At the DD-r2SCANH with spin-orbit coupling level, orthorhombic AlZnSbTe in Pmn2₁ shows a theoretical band gap of 2.15 eV.
According to HSE06, wurtzite-stannite Cu2ZnGeS4 in Pmn21 has a theoretical band gap of 1.82 eV. Experiment gives it a band gap of 2.07 eV (10 K, polarized absorption).
According to HSE06, half-Heusler SnPdZr has a theoretical band gap of 0.67 eV.
At the HSE06 level, triclinic Ta₃Sc₁₁O₂₄ in P1 shows a theoretical band gap of 5.46 eV.
At the HSE06 level, MoTeSe in P-3m1 shows a theoretical band gap of 0.89 eV.
At the r2SCAN+rVV10 level, tetragonal Sn₆Co₄Nd in I4̄2m (remark: 4f levels left out) shows a theoretical band gap of 0.00 eV.
At the HSE06 level, monoclinic CdHg₂Te₃ in Cc shows a theoretical band gap of 0.47 eV.
At the HSE06 level, monoclinic SnAg₃P₇ in P2₁/m shows a theoretical band gap of 1.09 eV.
At the HSE06 level, HgZn3Te4 in P-43m shows a theoretical band gap of 1.60 eV.
According to HSE06, monoclinic PrAg₂KI₆ in C2 (remark: 4f levels left out) has a theoretical band gap of 3.15 eV.
At the HSE06 level, Al2Se2S in Imm2 shows a theoretical band gap of 3.17 eV.
At the HSE06 level, CaSeO3 in P21/c shows a theoretical band gap of 5.82 eV.
At the an optimally tuned hybrid with spin-orbit coupling level, monoclinic AlIn₃N₄ in Cm shows a theoretical band gap of 1.43 eV.
At the HSE06 level, M-TaTbO₄ (remark: 4f levels left out) shows a theoretical band gap of 5.70 eV. Experimentally, TaTbO4 (C2/c) has a band gap of 4.0 eV (optical transmittance).
At the HSE06 level, orthorhombic Au₂La₄O in Cmce shows a theoretical band gap of 0.00 eV.
At the HSE06 level, triclinic MnGa₇B₈F₃₂ in P1 shows a theoretical band gap of 2.04 eV.
At the rev-vdW-DF2 level, 1T-TiSe₂ in P3̄m1 shows a theoretical band gap of 0.00 eV. When it is measured, the band gap is 0.08 eV (1T, normal state (1x1x1), 300 K, ARPES).
According to r²SCAN, hexagonal Hf₂Se in P6₃/mmc has a theoretical band gap of 0.00 eV.
According to r2SCAN+rVV10, rhombohedral WPd₇Se₁₆ in R3̄ has a theoretical band gap of 0.00 eV.
At the r²SCAN level, cubic In₂Pd in Fm3̄m shows a theoretical band gap of 0.00 eV.
According to DD-r2SCANH with spin-orbit coupling, triclinic BiAl₈Ga₃P₁₂ in P1 has a theoretical band gap of 0.91 eV.
According to HSE06, monoclinic PbAgSbS₃ in P2₁/c has a theoretical band gap of 1.89 eV. Experimentally, it has a band gap of 1.5 eV (freieslebenite).
At the HSE06 level, CdGa6Te10 in C2 shows a theoretical band gap of 1.44 eV.
At the HSE06 level, tetragonal ZrAg₄Se₄ in I4̄2m shows a theoretical band gap of 1.94 eV.